1. HfWV2Si4 [Pmm2]: MS-B86bl density of states N(E) averaged over approximately E_F ± 0.2 eV 0.590 states/eV per atom
2. V2FeC2 [Cmc21]: TPSS density of states N(E) averaged over approximately E_F ± 0.2 eV 0.752 states/eV per atom, spin polarization near E_F -5.10 %, maximum spin magnetic moment on a single atom 1.363 μB
3. HfNbCoSi2 [I-4m2]: hybrid DFT (HSE06) density of states N(E) averaged over approximately E_F ± 0.2 eV 0.844 states/eV per atom
4. TaMo2 [Cmmm], with the lattice vectors of TaNb2: DFT-PBEsol density of states N(E) averaged over approximately E_F ± 0.2 eV 0.536 states/eV per atom
5. TaNi4Al5 [P4/mmm], +1% biaxial strain parallel to (001): hybrid DFT (HSE06) density of states N(E) averaged over approximately E_F ± 0.2 eV 0.233 states/eV per atom
6. Ag3AlS4 [I-42m], with the lattice vectors of Cu3AlS4: DFT-PBEsol density of states N(E) averaged over approximately E_F ± 0.2 eV 0.562 states/eV per atom
7. Ni3Cd [I4/mmm]: OFR2 density of states N(E) averaged over approximately E_F ± 0.2 eV 1.180 states/eV per atom, mean Fermi speed 2.088 10⁵ m/s, spin polarization near E_F -64.75 %, maximum spin magnetic moment on a single atom 0.515 μB
8. V2PdAg [P4/mmm]: MS1 density of states N(E) averaged over approximately E_F ± 0.2 eV 0.885 states/eV per atom, mean Fermi speed 3.105 10⁵ m/s
9. CaCu2Sn2 [P4/nmm]: revTPSS density of states N(E) averaged over approximately E_F ± 0.2 eV 0.407 states/eV per atom
10. Zr4PtCu [I422], +1% biaxial strain parallel to (100): hybrid DFT (HSE06) density of states N(E) averaged over approximately E_F ± 0.2 eV 0.644 states/eV per atom
11. B35 iron germanide, -3% [0001] uniaxial strain: DFT-PBEsol density of states N(E) averaged over approximately E_F ± 0.2 eV 0.909 states/eV per atom, spin polarization near E_F -62.75 %, maximum spin magnetic moment on a single atom 1.246 μB, strain energy E_s 10.52 meV/atom, uniaxial stress (tension positive) -7.766 GPa [observed: unstrained FeGe (B35-type hexagonal kagome (CoSn type), P6/mmm): ordered moment 1.5 μB (single crystal, for Fe, neutron scattering)]
12. La2Cu2AlInGa4 [Pmm2], +1.5% biaxial strain parallel to (100): hybrid DFT (HSE06) density of states N(E) averaged over approximately E_F ± 0.2 eV 0.229 states/eV per atom, strain energy E_s 4.834 meV/atom, avg. in-plane stress (+ = tension) 2.477 GPa